Computed values

At the r2SCAN meta-GGA level, MgSnSTe (11-20) in No. 160 (6.1 Å film) shows a computed band gap of 1.71 eV.
According to HSE06 hybrid DFT, a slab cut parallel to the (010) plane of Y3Sc2InN6 (about 7 Å thick ({110} on the underlying tetragonal axes), with Ga for the outermost Y) (remark: doubtful: the step to a band edge, which was taken from another method's bands, may not hold here) has a computed band gap of 0.00 eV.
According to r2SCAN meta-GGA, NaSn2As2 in No. 166 has a computed band gap of 0.00 eV. In experiments on NaSn2As2 (R-3m), the band gap is 0 eV (a metal, no gap).
According to PBE0, potassium hexafluorotitanate in No. 164 has a computed band gap of 7.70 eV.
According to HSE06@PBE, Cs2SnPbF6 in P4/mmm has a computed band gap of 2.76 eV.
At the r2SCAN+rVV10 level, W2MoS3Se3 in No. 8 shows a computed band gap of 0.97 eV.
According to DFT (PBE), a slab cut parallel to the (0001) plane of TaCo3 (about 10 Å thick) has a computed band gap of 0.00 eV.
According to GLLB-SC, LiAgF2 in No. 122 has a computed band gap of 3.80 eV.
At the DFT (PBE) level, MoCo in No. 123 shows a computed band gap of 0.00 eV.
At the DFT (PBE) level, Al2PAs in Cm shows a computed band gap of 1.48 eV.
According to PBE+D3(BJ), an ultrathin sheet of Pt3SSe5 in No. 157 (3 layers) has a computed band gap of 0.00 eV.
At the PBE0@PBE level, Cd2TeSe in No. 160 shows a computed band gap of 1.65 eV.
According to GW (G₀W₀@PBEsol), K2AlInTe4 in No. 121 has a computed band gap of 2.16 eV.
According to HSE06@PBE, In3AlGaP5 (010) in No. 8 (6.0 Å film) has a computed band gap of 1.17 eV.
According to DFT (PBE), Ge2N2O (010) in No. 36 (8.8 Å film) has a computed band gap of 1.65 eV.
At the DFT (PBE) level, HfTaC2 (110) in No. 123 (6.8 Å film) shows a computed band gap of 0.00 eV.
According to RPBE, niobium carbide (0001) in No. 194 (6.7 Å film) has a computed band gap of 0.00 eV. As measured, bulk NbC (Fm-3m) has a band gap of 0 eV (a metal, no gap).
According to PBE0@PBE, W2Mo2S7Se in No. 6 has a computed band gap of 1.92 eV.
At the rev-vdW-DF2 level, an ultrathin sheet of Al3GaP2Br2 shows a computed band gap of 0.00 eV.
According to DFT (PBE), NbMo (100) in No. 10 (6.5 Å film) has a computed band gap of 0.00 eV.
According to r2SCAN meta-GGA, α-PbO2-type tin dioxide (001) (5.3 Å film) has a computed band gap of 1.22 eV. In the lab, SnO2 (Pbcn) shows a band gap of 3.74 eV (film, optical transmission).
At the PBE0@PBE level, Pb3SnO4 in No. 6 shows a computed band gap of 3.00 eV.
According to DFT (PBE), MoWS4 in No. 12 has a computed band gap of 0.81 eV. When MoWS4 (alloy, P63/mmc) is measured, the band gap is 1.4 eV (photoluminescence at ambient conditions).
At the rev-vdW-DF2 level, Mo3Ag2 (100) in No. 12 (13.6 Å film) shows a computed band gap of 0.00 eV.